compound & symmetry & case & experiment & functional & computed VBM–CBM gap [eV] \\
\hline
Sc2RhGa3 & P63/mmc & (10-10) surface, 13.6 Å film & - & HSE12s & 0.00 \\
TaHf3S2Se6 & P2/m & atomically thin sheet, 2 monolayers & - & r²SCAN+SOC & 0.00 \\
BiCa4Te2Br(100) slab & I4/mmm & film thickness 15.7 Å & - & HSE06 & 1.88 \\
ceria (CeO2) & Fm-3m & (111) surface, 6.2 Å film & bulk CeO2 (fluorite, Fm-3m): band gap 3.23 eV (diffuse reflectance) & HSEsol & 3.53 \\
ScYGe2(010) slab & Pmc2_1 & film thickness 11.1 Å & - & HSE12 & 0.00 \\
MgSr4Ba5 & P4/mmm & - & - & vdW-DF-cx & 0.00 \\
Pt2ScSi2 & P4/nmm & - & - & HSE06 & 0.00 \\
Pd7Pt3(100) slab & C2/m & film thickness 6.9 Å & - & PBEsol & 0.00 \\
BaCaCdAsBi & Cmc2_1 & - & - & HSE06 & 0.81 \\
ordered GaTe0.5Se0.5 & P3m1 & - & GaTe0.5Se0.5 (alloy, monoclinic, C2/m): band gap 1.8 eV (nanostructure, photoluminescence) & PBE0@PBE & 1.68 \\
ordered In0.2Ga0.8As0.2Sb0.8(010) slab & Cm & film thickness 4.3 Å & - & HISS & 1.79 \\
Ba2SiSeS4 & Cm & - & - & HSE06 & 2.08 \\
InBaGe(11-20) slab & P3m1 & film thickness 11.4 Å & - & PBEsol & 0.00 \\
PbNiF6 & R-3 & - & - & r2SCAN & 1.05 \\
pyrochlore Ir2Y2O7 & - & - & band gap 0.4 eV (optical conductivity at low temperature) & PBEsol & 0.00 \\
ordered Hf0.5Ti0.5Pd2Al(11-20) slab & P-6m2 & film thickness 8.4 Å & - & r2SCAN & 0.00 \\
V2HfP & Cmcm & - & - & HSE06 & 0.00 \\
Ni2Pt2Co(11-20) slab & R3m & film thickness 5.3 Å & - & PBEsol+DMFT & 0.00 \\
SrIrSi & P213 & (001) surface, 6.4 Å film & - & LDA & 0.00 \\
Cs2AuH5 & I4mm & (100) surface, 15.5 Å film & - & PBEsol & 1.28 \\
Mg2BN2Br & - & slab model of the (010) surface, roughly 10 Å in thickness, outermost B sites occupied by P & - & HSE06 & 2.83 \\
SrZn2InGa & I4mm & (100) surface, 8.8 Å film & - & HSE12s & 0.00 \\
Pd6PtMo2 & C2/m & - & - & WC & 0.00 \\
PbSrCu2Lu2Se6 & Amm2 & - & - & HISS & 2.48 \\